CrMnP₂S₆ in No. 5, isolated sheet, 1 layer by rev-vdW-DF2 -> cleavage energy E_cl 0.32 J/m2
ordered Sn₀.₅Ge₀.₅S, isolated sheet by DFT-HSE06 -> electron affinity (EA) 2.88 eV
Ga₂AsN in No. 115 by PET-MAD-S 1.6 (machine-learned potential) -> G_VRH 55.61 GPa, Young's modulus (Voigt–Reuss–Hill average) 142.3 GPa, energy relative to the composition-weighted average of GaAs and GaN in their F-43m forms 343.8 meV atom⁻¹, VRH Poisson's ratio 0.279, polycrystalline P-wave velocity 5.622 km/s, isotropic aggregate V_S 3.112 km/s
cubic diamond (carbon) by WC -> volume per atom 5.6 Å³ per atom; vs experiment: volume 5.67 Å³/atom (293 K, diffraction)
Sr2HfZrS5O in Cm by BLYP -> conduction-band effective mass 0.36 mₑ
Y₂ScGaN₄ in No. 160, (11-20) surface plane, 8.2 Å film by DFT-PBEsol -> electron affinity (EA) 2.55 eV
WTiC₂ in No. 166, (11-20) surface plane, 6.1 Å film by DFT-PBE -> near-Fermi-level density of states (DOS, window half-width ≈ 0.2 eV) 0.435 states/eV per atom
Hf₂S₂TeSe in No. 156, neutral Vac_S center (site 2 of 4), 36-atom cell, from the pure elements by optB88-vdW (remark: doubtful: it includes the strain energy of another functional's geometry) -> formation enthalpy 4.70 eV
Sn₂GeSi₇C₂ in No. 8 by DFT-r2SCAN (remark: doubtful: the cell and its end members may not have kept one structure) -> energy relative to the composition-weighted average of Ge₃Si₇C₂ and Sn₃Si₇C₂ in their Cm forms 9.673 meV atom⁻¹
TiRh in No. 187, (11-20) surface plane, 7.1 Å film by DFT-PBEsol -> work function φ 4.04 eV
C49 hafnium disilicide in No. 63, neutral Vac_Si center (next to 4 Hf and 4 Si), 30-atom cell, Hf-rich by optB86b-vdW (remark: doubtful: it includes the strain energy of another functional's geometry) -> formation enthalpy 0.75 eV
ordered ZnSe₀.₆Te₀.₄ in No. 44 by PET-MAD-S 1.6 (machine-learned potential) -> volume per atom 24.9 Å³ per atom
TiNbAlC in No. 164, neutral Cᵢ center, 32-atom cell, from the pure elements by DFT-PBE -> formation enthalpy 1.44 eV
ordered Si₂.₅Ge₁.₅C in No. 119, (100) surface plane, 3.6 Å film by DFT-PBEsol -> work function φ 4.48 eV
TaW in No. 65, (100) surface plane, 9.6 Å film by DFT-PBEsol -> work function φ 4.12 eV
trivanadium tetrasulfide in No. 176, (0001) surface plane, 8.0 Å film by rev-vdW-DF2 -> computed E_g 0.00 eV
orthorhombic tin selenide in No. 62, isolated sheet, 4 layers by DFT-PBEsol -> electron affinity (EA) 3.76 eV; vs experiment: SnSe (orthorhombic (GeS-type, Pnma)): electron affinity 4.03 eV ((100) face, photoemission plus optical absorption)
Al₂CS in No. 160, (11-20) surface plane, 5.1 Å film by DFT-PBE -> near-Fermi-level density of states (DOS, window half-width ≈ 0.2 eV) 0.237 states/eV per atom
Li₂MgAg₄Cd in No. 12 by DFT-PBE -> a 8.040 Å, b 4.645 Å, c-axis length 8.047 Å, ρ_calc 6.819 g/cm³, average nearest-neighbor distance ⟨d_NN⟩ 2.819 Å, mean bond length at the Cd site for 8-fold coordination 2.866 Å
CoNiSi2 in P21, (001) surface, 8.8 Å film by DFT-r2SCAN -> work function φ 4.75 eV
orthorhombic calcium hydride by RPBE (remark: doubtful: it includes the strain energy of another functional's geometry) -> formation energy from the elements -0.47 eV/atom; vs experiment: formation enthalpy -186 kJ/mol (orthorhombic)
orthorhombic copper germanium selenide, (100) surface plane, 4.0 Å film by DFT-r2SCAN -> ionisation energy 4.90 eV
RbKGeF6 in P3m1, (11-20) surface, 5.9 Å film by HSE06@PBE -> computed E_g 7.66 eV
Cu₂Ga₂SSe₃ in No. 5, neutral Vac_Ga center, 32-atom cell, from the pure elements by PET-OMAD-S (machine-learned potential) -> formation enthalpy 2.45 eV